The Mg_In defect in delafossite copper indium oxide [R-3m] (substitution level 1/7) was studied in PBE+U, where its theoretical widest DOS gap near the Fermi level E_F equals 0.825 eV and its theoretical ε(lowest unoccupied) − ε(highest occupied) equals 0.000 eV. Within GLLB-SC, Mg2NCl [R-3m] is found to have a theoretical widest DOS gap near the Fermi level E_F of 4.870 eV and a theoretical ε(lowest unoccupied) − ε(highest occupied) of 4.870 eV. Within PBE0, a neutral Cl vacancy in CsRbFCl [P4mm] (32-atom cell) is found to have a theoretical widest DOS gap near the Fermi level E_F of 4.835 eV, a theoretical ε(lowest unoccupied) − ε(highest occupied) of 1.325 eV, a total spin magnetic moment of the cell of 1 μB and a max. atomic spin moment m_s of 0.013 μB. Within HSE06, a two-dimensional crystal of SnGeS4 is found to have a theoretical widest DOS gap near the Fermi level E_F of 1.853 eV and a theoretical ε(lowest unoccupied) − ε(highest occupied) of 1.853 eV. The neutral V_K defect in KNiPS4 [P42/mnm] (calculated in a cell of 28 atoms) was studied in PBEsol, where its theoretical widest DOS gap near the Fermi level E_F equals 0.963 eV and its theoretical ε(lowest unoccupied) − ε(highest occupied) equals 0.000 eV. Ge3Si3N8 [Pm] was studied in PBEsol+D3, where its theoretical widest DOS gap near the Fermi level E_F equals 3.353 eV and its theoretical ε(lowest unoccupied) − ε(highest occupied) equals 3.353 eV. Within B3LYP, 4H-stannic selenide [P63mc] (at a (0001) biaxial strain of -3%) is found to have a theoretical widest DOS gap near the Fermi level E_F of 1.252 eV and a theoretical ε(lowest unoccupied) − ε(highest occupied) of 1.252 eV. When unstrained SnSe2 (P-3m1) is measured, the band gap is 1.0 eV. Within r2SCAN, Ga2PAs [Pm] is found to have a theoretical widest DOS gap near the Fermi level E_F of 1.640 eV and a theoretical ε(lowest unoccupied) − ε(highest occupied) of 1.640 eV. In the lab, GaP0.5As0.5 (alloy, F-43m) shows a band gap of 2.05 eV. Within revPBE, the neutral Se_S defect in Zn2SSe [P-4m2] (calculated in a cell of 32 atoms) is found to have a theoretical widest DOS gap near the Fermi level E_F of 1.688 eV and a theoretical ε(lowest unoccupied) − ε(highest occupied) of 1.688 eV. A neutral Ti interstitial in TiP2S6 [Fdd2] (36-atom cell) was studied in rSCAN (remark: doubtful: the moment doesn't fit the electron count, so bands are partly filled on this k-mesh), where its theoretical widest DOS gap near the Fermi level E_F equals 0.721 eV and its theoretical ε(lowest unoccupied) − ε(highest occupied) equals 0.000 eV. Within PBE+D3, the Ag_Ge defect in Si2GeO6 [C2] (substitution level 1/4) is found to have a theoretical widest DOS gap near the Fermi level E_F of 3.143 eV and a theoretical ε(lowest unoccupied) − ε(highest occupied) of 0.155 eV. Al2BAs3 [P3m1] was studied in r²SCANh, where its theoretical widest DOS gap near the Fermi level E_F equals 1.024 eV and its theoretical ε(lowest unoccupied) − ε(highest occupied) equals 1.024 eV. The neutral V_O defect in lead molybdenum oxide (PbMoO4) [C2/c] (calculated in a cell of 24 atoms) was studied in PBEsol, where its theoretical widest DOS gap near the Fermi level E_F equals 1.661 eV and its theoretical ε(lowest unoccupied) − ε(highest occupied) equals 0.018 eV. Within PBE, the neutral V_O defect (next to 3 Al) in GaAlO3 [Cm] (calculated in a cell of 30 atoms) is found to have a theoretical widest DOS gap near the Fermi level E_F of 1.936 eV and a theoretical ε(lowest unoccupied) − ε(highest occupied) of 1.936 eV. When GaAlO3 (alloy, R-3c) is measured, the band gap is 6.45 eV (film, XPS energy-loss onset). Within r2SCAN, In2AlP2As [P3m1] is found to have a theoretical widest DOS gap near the Fermi level E_F of 0.963 eV and a theoretical ε(lowest unoccupied) − ε(highest occupied) of 0.963 eV. cubic disodium sulfide was studied in HSE06, where its theoretical widest DOS gap near the Fermi level E_F equals 3.551 eV and its theoretical ε(lowest unoccupied) − ε(highest occupied) equals 3.551 eV.